compound & symmetry & system & measured & functional & remark & result \\
\hline
cubic CrFeSi$_{2}$ & Fm$\bar{3}$m, cubic & - & - & RPA@PBEsol & doubtful: it includes the strain energy of another functional's geometry & E$_{form}$ -0.08 eV atom⁻¹ \\
β-magnesium silicide & - & - & formation enthalpy = -67 kJ/mol & WC & doubtful: it includes the strain energy of another functional's geometry & E$_{form}$ -0.17 eV atom⁻¹ \\
tetragonal CrRu$_{3}$Zn$_{2}$ & P4/mmm, tetragonal & - & - & r2SCAN meta-GGA & doubtful: it includes the strain energy of another functional's geometry & E$_{form}$ 0.08 eV atom⁻¹ \\
tetragonal MgCoPtIn & P4/mmm, tetragonal & (1+1) SL & - & MACE-MPA-0 (machine-learned potential) & - & E$_{form}$ -0.28 eV atom⁻¹ \\
monoclinic La$_{4}$PTeSe$_{2}$ & P2/m, monoclinic & - & - & DFT (PBEsol) & - & average volume per atom 28.5 A^3/atom \\
tetragonal lanthanum sulfide chloride (LaSCl) & P4/nmm, tetragonal & - & - & M06-SX & - & calculated E$_{gap}$ 2.02 eV \\
orthorhombic ordered MnCoPtAl$_{0.5}$Ga$_{0.5}$ & Pmn2$_{1}$, orthorhombic & (2+2) SL & - & PET-OMat-S (machine-learned potential) & - & incompressibility 171 GPa \\
HfRh2AsP & P3m1 & 3 + 3 superlattice & - & MVS & - & calculated E$_{gap}$ 0.00 eV \\
Y3Ru2Cd & P4/mmm & - & - & DFT (PBEsol) & - & E$_{form}$ -0.34 eV atom⁻¹ \\
MgMnSe2 & P4/mmm & 1 + 1 superlattice & - & DFT (PBEsol) & not the ground state & calculated E$_{gap}$ 0.00 eV \\
cubic dititanium carbide & - & - & - & r2SCAN meta-GGA & - & average DOS within approximately ±0.4 eV of the Fermi level 0.503 states/eV per atom \\
Pd2Te & P63/mmc & - & - & DFT (PBEsol) & - & E$_{form}$ -0.24 eV atom⁻¹ \\
trigonal vanadium disulfide (VS$_{2}$) & P$\bar{3}$m1, trigonal & - & - & HSE06+D3(BJ) & - & calculated E$_{gap}$ 0.00 eV \\
AgCu & R-3m & - & - & WC & - & average volume per atom 14.3 A^3/atom \\
tetragonal Mg$_{2}$YSi$_{2}$ & I4/mmm, tetragonal & - & - & HLE17 & - & average DOS within approximately ±0.4 eV of the Fermi level 0.429 states/eV per atom \\
monoclinic Mg$_{2}$Cd$_{2}$Hg$_{2}$S$_{4}$TeSe & Cm, monoclinic & (2+2) SL & - & HSE06 hybrid DFT & - & mean Cd–neighbor distance (4 nearest neighbors) 2.610 Å; mean Hg–neighbor distance (4 nearest neighbors) 2.621 Å \\